Al₃P₂As in P3m1 (under uniaxial strain of +1.5% in the [0001] direction) was studied in GW (G0W0@PBE), where its calculated band gap equals 1.9 eV.

Within DFT (PBEsol), PtSn₄ in Ccce (+1.5% (001) biaxial strain) is found to have a mean in-plane stress, positive in tension of 1.843 GPa.

Cu2InAl3 in Fmm2 (+2.25% shear strain between [001] and [010]) was studied in DFT (PBEsol), where its density of states within about 0.2 eV of the Fermi level equals 0.346 states/eV per atom, its energy relative to the unstrained cell equals 1.313 meV/atom and its shear stress equals 1.145 GPa.

Within DFT (PBE), a 2D sheet of MoSeTe (ε_biax = +1.2% in plane) is found to have an energy relative to the unstrained cell of 3.143 meV/atom and a mean in-plane stress, positive in tension of 1.333 N/m.

Within DFT (PBE), Cu in Fm-3m is found to have an elastic constant C44 of 77.39 GPa, a Poisson's ratio (Hill average) of 0.341, a longitudinal speed of sound in a polycrystal of 4.935 km/s, a transverse speed of sound in a polycrystal of 2.426 km/s and an elastic Debye temperature of 353.7 K. In experiments on Cu (Fm-3m), the C44 is 75.4 GPa (at room temperature, by averaging published measurements, on single crystals), the Poisson's ratio is 0.35 (fcc, 293 K), the longitudinal speed of sound is 4760 m/s (298 K, annealed), the transverse speed of sound is 2.304 km/s (fcc, resonant ultrasound spectroscopy) and the Debye temperature is 310 K (fcc, approximate, temperature dependent).

Zr₃SnO₈ in Immm was studied in DFT (r2SCAN), where its density equals 5.671 g/cm³, its mean distance to the nearest neighbour equals 2.081 Å, its lattice constant a equals 6.492 Å, its lattice constant b equals 6.831 Å, its lattice constant c equals 6.871 Å and its mean distance from the Zr site to its 6 nearest neighbours equals 2.105 Å.

Within DFT (r2SCAN), ordered Ba₀.₅Ca₀.₅ZrO₃ in P4/mmm (lattice parameters set to BaSrZr₂O₆ values) is found to have a bulk modulus of 156 GPa.

Within DFT (PBEsol), YAlN₂ in P3m1 is found to have an elastic Debye temperature of 439.6 K.

Within DFT (PBEsol), Y₃AlN₄ in R-3m is found to have an elastic constant C33 of 363.6 GPa, an elastic constant C44 of 112.5 GPa, a Poisson's ratio (Hill average) of 0.267, a longitudinal speed of sound in a polycrystal of 7.460 km/s, a transverse speed of sound in a polycrystal of 4.205 km/s and an elastic Debye temperature of 595.2 K.

NbIr in P4/mmm was studied in PET-OMat-S (machine-learned potential), where its energy of formation equals -0.5 eV/atom.

ordered WGe₀.₅Si₀.₅O₄ in Cmmm (lattice parameters set to Hf₂GeSiO₈ values) was studied in DFT (PBEsol), where its density of states within about 0.4 eV of the Fermi level equals 0.230 states/eV per atom.

MgZn₅Se₆ in R3 was studied in MACE-MPA-0 (machine-learned potential), where its shear modulus (Hill average) equals 22.75 GPa, its Young's modulus (Hill average) equals 59.89 GPa, its elastic constant C11 equals 88.28 GPa, its elastic constant C12 equals 43.82 GPa, its elastic constant C13 equals 32.23 GPa and its elastic constant C33 equals 95.92 GPa.

Cd₃Zn₃S₅Se in P3m1 was studied in PBEsol+D3, where its hole mass (harmonic mean over directions) equals 0.336 m_e.

ordered Zr₀.₂Ti₀.₈N in C2/m (under uniaxial strain of -2% in the [010] direction) was studied in DFT (PBEsol), where its lattice constant a equals 10.12 Å, its lattice constant b equals 2.965 Å, its lattice constant c equals 7.472 Å, its density equals 6.018 g/cm³, its mean distance to the nearest neighbour equals 2.080 Å and its shortest distance from Ti to its first shell of neighbours equals 2.062 Å.

Within hybrid DFT (HSE06), BaHgOSe in Pm (remark: doubtful: the step to a band edge, which was taken from another method's bands, may not hold here) is found to have a calculated band gap of 0.5 eV.

Within DFT (PBEsol), Mn₃Fe₃Ga₂ in Amm2 (-3% (010) biaxial strain) is found to have a lattice constant a of 3.961 Å, a lattice constant b of 5.434 Å, a lattice constant c of 8.567 Å, a density of 8.496 g/cm³, a mean distance to the nearest neighbour of 2.427 Å and a shortest distance from Mn to its first shell of neighbours of 2.400 Å.

Within DFT (r2SCAN), ordered Ga₀.₅Al₀.₅N in P3m1 (+3% (0001) biaxial strain) is found to have a calculated smallest direct gap of 2.913 eV.

W₃Re in Immm was studied in EAM (force field), where its shear modulus (Hill average) equals 171.5 GPa, its Young's modulus (Hill average) equals 444.9 GPa, its Poisson's ratio (Hill average) equals 0.297, its longitudinal speed of sound in a polycrystal equals 5.421 km/s, its transverse speed of sound in a polycrystal equals 2.912 km/s and its elastic Debye temperature equals 391.2 K. Experimentally, W0.75Re0.25 (alloy, A2 (bcc), Im-3m) has a Debye temperature of 351 K (calorimetric, low-temperature limit).

Within PW91+U, SrFeCO2 in P4/mmm (-4.5% uniaxial strain along [001]) is found to have a net moment of 0.4 μB/atom.

A 2D sheet of ordered H₂Mg₀.₅Cd₀.₅O₂ was studied in DFT (PBEsol), where its ionization energy equals 4.1 eV.

Within HSE06@PBE, rhombohedral AgBiSe2 in R-3m (+3% uniaxial strain along [0001]) is found to have a calculated smallest direct gap of 1.377 eV.

Within DFT (PBE), CuGaO₂ in Cmmm (Cmmm starting geometry, form 1) is found to have an energy of formation of -1.1 eV/atom.

ordered Mg₀.₅Zn₀.₅Te in P-4m2 was studied in DFT (PBEsol), where its volume equals 30 Å³/atom.

fcc Co was studied in DFT (r2SCAN), where its net moment equals 1.8 μB/atom. Measurements on it find a saturation moment per atom of 1.75 μB (fcc).